Calculated properties

When KCoO₂ [#122] is calculated with PBE, the maximum on-site magnetic moment is 2.06 Bohr magnetons, the saturation magnetization is 0.00 T, the absolute DOS spin polarization at E_F is 0.0 % and the ferromagnetic stabilization energy relative to the lowest competing magnetic order is -277 meV per magnetic atom.

When ThCCl [#12] is calculated with r²SCAN+rVV10, the ΔH_f is -1.5 eV atom⁻¹.

We ran r2SCAN on Cs₂Na(BF₄)F₂ [#38] and found that its total magnetic moment per atom is 0.0 Bohr magnetons per atom.

We ran r2SCAN on TiTaCo₄Al₂ [#123] and found that its ΔH_f is -0.5 eV atom⁻¹.

When MnF₃ (manganic fluoride) [#15] (element: Mn) is calculated with r²SCAN+U+V (U and V by linear response), the highest r2SCAN+U+V on-site magnetic moment is 3.34 Bohr magnetons.

We ran r2SCAN on KBaLaVO₅ [#85] and found that its cell volume per atom is 16 Å3/atom.

When Ru₇B₃ [#186] (compare: mixture) is calculated with PBE, the volume per atom (PBE) is 11.53 Å3/atom and the PBE formation energy is -0.133 eV atom⁻¹. In the lab, it shows a volume of 11.37 Å³/atom (diffraction).

We ran PBE on LaIr4B4 [P42/n] (no spin) and found that its modulus of rigidity (G) is 86 GPa and its modulus of elasticity is 229 GPa.

When SrGdCrO₄ [#12] is calculated with TASK, the computed energy band gap is 2.3 eV.

When SbNS₂Cl₆ [#71] is calculated with r²SCAN+rVV10, the total magnetic moment per atom is 0.0 Bohr magnetons per atom.

When quaternary Heusler TiFeCoAl is calculated with r2SCAN, the modulus of rigidity (G) is 149 GPa and the modulus of elasticity is 361 GPa.

When SrAgH₃ [#221] is calculated with r2SCAN, the ΔH_f is -0.3 eV atom⁻¹.

When CeIrGe [#109] is calculated with r2SCAN, the ΔH_f is -0.9 eV atom⁻¹.

We ran r²SCAN+U on Rb₈Mn₄F₁₉ [#221] and found that its cell volume per atom is 19 Å3/atom.

We ran PBEsol on HoHg₂ [#191] and found that its cell volume per atom is 23 Å3/atom. In experiments on it, the volume is 23.07 Å³/atom (diffraction).

We ran r2SCAN on Na₄Ca₄Al₇F₃₃ [#139] and found that its cell volume per atom is 13 Å3/atom.

When Rb3Mo2I9 [R3m] is calculated with r2SCAN, the ΔH_f is -1.0 eV atom⁻¹.

When Sr₂MnNbO₆ [#139] is calculated with r2SCAN, the density is 5.58 g/cc, the decomposition energy ΔE_d (compound minus competing phases) is 9 meV/atom, the E_coh per atom is 5.99 eV atom⁻¹ and the DOS at the Fermi level is 0.12 per eV per atom.

When Dy₃MgBi₄ [#160] is calculated with r2SCAN, the cell volume per atom is 31 Å3/atom.

We ran PBE on Gd3FeO6 [Cmc21] and found that its density is 7.34 g/cc, its decomposition energy ΔE_d (compound minus competing phases) is -12 meV/atom and its E_coh per atom is 6.40 eV atom⁻¹.

When CsTl₂LaF₆ [#164] is calculated with HSE06, the computed smallest direct gap is 5.44 eV, the density is 6.01 g/cc and the decomposition energy ΔE_d (compound minus competing phases) is 47 meV/atom.

We ran a learned potential, on a structure that the potential relaxed and DFT didn't on ordered SmMg₃.₂₅Cd₀.₇₅Pd [#65] and found that its mean atomic volume of the structure optimised with a machine-learned potential and not with DFT is 22.08 Å3/atom, its energy of formation ΔE_f from a machine-learned interatomic potential at the geometry optimized with that potential rather than DFT is -0.356 eV atom⁻¹ and its MLIP energy above competing phases (MLIP-relaxed structure, no DFT relaxation) is 44 meV/atom.

When Na₅TbW₄O₁₆ [#88] is calculated with r²SCAN+rVV10, the modulus of rigidity (G) is 23 GPa and the modulus of elasticity is 62 GPa.

We ran r2SCAN on YInZrO₅ [#9] and found that its total magnetic moment per atom is 0.0 Bohr magnetons per atom.